DFT results

With r2SCAN+rVV10, we obtain for hexagonal ordered WSe0.5S1.5 in P-6m2 an electrons per atom (filled shells, W 5d) of 4.9, a band centre from the valence band top (filled shells, W 5d) of -3.78 eV, an electrons per atom (filled shells, Se 4p) of 4.2, a band centre from the valence band top (filled shells, Se 4p) of -3.58 eV, an electrons per atom (filled shells, S 3p) of 4.3 and a band centre from the valence band top (filled shells, S 3p) of -4.30 eV.
Calculations on monoclinic C2H8Cl3MnN in P21/c with r2SCAN+rVV10 yield a mean electron mass of 46.00 electron masses.
With r²SCAN, we obtain for orthorhombic WRhPt4 in Pmmm a unscreened plasma energy of free electrons of 5.32 eV, a least unscreened plasma energy over polarisations of 3.38 eV, a plasmonic quality −ε1/ε2 at 633 nm of 0.22, a sunlight absorbed by an opaque piece of 29 %, a daylight through a 10 nm film of 10 % and a width of hyperbolic range of 0.00 eV.
As measured, ZnF2 (P42/mnm) has a refractive index of 1.495 (at 589 nm, in the basal plane) and a refractive index of 1.525 (at 589 nm, along c). Calculations on tetragonal zinc fluoride in P42/nmc with r2SCAN shifted to the HSE06 gap yield a refractive index at 589 nm (across c) of 1.54 and a refractive index at 589 nm (along c) of 1.52.
Calculations on cubic Ca12Zn6Ga in Im-3 with r²SCAN yield an absorption of a small sphere in water (400 to 700 nm) of 38 μm²/μm³ and an absorption of a small sphere in water (700 to 1350 nm) of 5.4 μm²/μm³.
With r2SCAN+rVV10, we obtain for monoclinic C12H8CoN2O6 in C2/c an energy above hull of 314 meV/atom, a cohesive energy of 5.25 eV/atom and a density of 1.97 g/cm³.
Calculations on tetragonal Ba2Sb in I4/mmm with r2SCAN+rVV10 yield a states at Fermi level with spin-orbit coupling of 0.44 per eV per atom.
Calculations on orthorhombic NiGaBO4 in Cmcm with HSE06 yield a sizes of the largest moments within atomic spheres (Ni) of 1.73 μB.
Calculations on hexagonal Mg3Ru3Ga2B in P-62m with r²SCAN yield a quadrupole coupling size (Ru) of 15.7 MHz, a highest NQR line (Ru) of 4.71 MHz, a field gradient Vzz (Ga) of 14.4 ×10²¹ V/m², a field gradient's asymmetry (Ga) of 0.00, a quadrupole coupling size (Ga) of 59.6 MHz and a highest NQR line (Ga) of 29.8 MHz.
With r2SCAN+rVV10, we obtain for orthorhombic BaYAgSeS2 in Cmcm a hole mass (along a) of 0.52 m_e, a hole mass (along c) of 0.85 m_e and a hole mass (along b) of 2.2 m_e.
With r²SCAN, we obtain for Ag6NbF12 in R-3 an elastic constant (C15) of -0.1 GPa.
Calculations on orthorhombic Ca2Au3In4Si2 in Cmmm with r²SCAN yield a resistivity times mean free path along worst axis of 24.0 ×10⁻¹⁶ Ω m².
With r²SCAN, we obtain for tetragonal Ti5NbIr2 in P-4m2 a shear modulus of 52.4 GPa, a Young's modulus of 144 GPa, a Poisson ratio of 0.37, a density of 9.38 g/cm³, a hydrostatic bulk modulus of 186 GPa and a universal anisotropy index of 0.70.
With r²SCAN, we obtain for hexagonal Hf4GeC3 in P63/mmc a nearest neighbours (Hf–C) of 2.23 Å and a nearest neighbours (Hf–Ge) of 2.85 Å.
Experimentally, Cs2SnIBr5 (alloy, Fm-3m) has a band gap of 2.36 eV (film, optical absorption edge). Calculations on tetragonal Cs2SnIBr5 in I4mm with HSE06 yield a calculated least direct gap of 1.79 eV, a calculated band gap with spin-orbit coupling of 1.57 eV and a calculated least direct gap with spin-orbit coupling of 1.57 eV.
Calculations on triclinic C2H16N4O18P2U2 in P-1 with r2SCAN+rVV10 yield an elastic constant (C45) of -1.5 GPa, an elastic constant (C46) of 1.1 GPa and an elastic constant (C56) of 1.9 GPa.
Calculations on monoclinic YCuTe2 in P2/m with r2SCAN+rVV10 yield an energy above hull of 22 meV/atom, a cohesive energy of 4.43 eV/atom, a density of 6.16 g/cm³ and a formation energy with spin-orbit coupling of -1.046 eV/atom.
With r²SCAN, we obtain for tetragonal Pu4Cl5F4 in I4/m a nearest neighbours (Pu–F) of 2.44 Å and a nearest neighbours (Pu–Cl) of 2.95 Å.
With r²SCAN, we obtain for monoclinic Mg4Ni2Ga3 in C2/m a nearest neighbours (Ni–Ga) of 2.45 Å and a nearest neighbours (Mg–Ni) of 2.60 Å.
Calculations on LaScS2 in R3m with r²SCAN yield an absorption of a small sphere in water (400 to 700 nm) of 33 μm²/μm³ and an absorption of a small sphere in water (700 to 1350 nm) of 8.2 μm²/μm³.
With r2SCAN+U, we obtain for rhombohedral Li3CrCl6 in R-3 an effective density of valence states at 300 K of 9.3e+20 per cm³, a distance to the next valence band of its spin of 0.00 eV and a distance to the valence top of the other spin of 0.14 eV.
Calculations on tetragonal La2Au4GaSi3 in P-4m2 with r²SCAN yield a shear modulus of 45.3 GPa, a Young's modulus of 120 GPa, a Poisson ratio of 0.32, a density of 10.2 g/cm³, a hydrostatic bulk modulus of 112 GPa and a universal anisotropy index of 0.55.
With r2SCAN+rVV10, we obtain for monoclinic CuSn2Sb3 in Cc a mean Bader charge (Cu) of -0.03 e, a mean Bader charge (Sn) of 0.32 e and a mean Bader charge (Sb) of -0.20 e.
With r²SCAN, we obtain for hexagonal Hf6CoZn2 in P-62m a net moment of 0.09 μB per atom.
With r²SCAN, we obtain for tetragonal BaAu2SnGe in P4/nmm a field gradient Vzz (Ge) of -7.68 ×10²¹ V/m², a field gradient's asymmetry (Ge) of 0.00, a quadrupole coupling size (Ge) of 36.4 MHz and a highest NQR line (Ge) of 6.07 MHz.
With HSE06, we obtain for cubic YAgAu4 in F-43m a calculated band gap of 0.00 eV.
Calculations on Mg4MnTa3N8 in R-3m with r²SCAN yield a net moment of 0.28 μB per atom.
Calculations on orthorhombic Y3Au5Al6 in Pmmn with r²SCAN yield a calculated band gap with spin-orbit coupling of 0.00 eV.
With r2SCAN+rVV10, we obtain for CsCuPaS4 in P21/m a colour CIELAB (L*) of 67, a colour CIELAB (a*) of -6, a colour CIELAB (b*) of 13 and a colour CIELAB (C*) of 14.
With r2SCAN shifted to the HSE06 gap, we obtain for tetragonal KTlMgF4 in I4mm a refractive index at long wavelengths of 1.64, an electronic permittivity of 2.70, a refractive index at 589 nm of 1.67, a birefringence at long wavelengths of 0.029, a birefringence at 589 nm of 0.036 and a Abbe number of 34.
Calculations on orthorhombic BaRhBiSb in Cmcm with r2SCAN+rVV10 yield a states at the Fermi level per eV per atom of its element (Ba 5d) of 0.24, a states at the Fermi level per eV per atom of its element (Rh 4d) of 0.43, a states at the Fermi level per eV per atom of its element (Bi 6s) of 0.016, a states at the Fermi level per eV per atom of its element (Bi 6p) of 0.33, a states at the Fermi level per eV per atom of its element (Sb 5s) of 0.044 and a states at the Fermi level per eV per atom of its element (Sb 5p) of 0.29.
Calculations on orthorhombic SrAg2 in Imma with r²SCAN yield a colour CIELAB (L*) of 85, a colour CIELAB (a*) of -3, a colour CIELAB (b*) of 0.00 and a colour CIELAB (C*) of 3.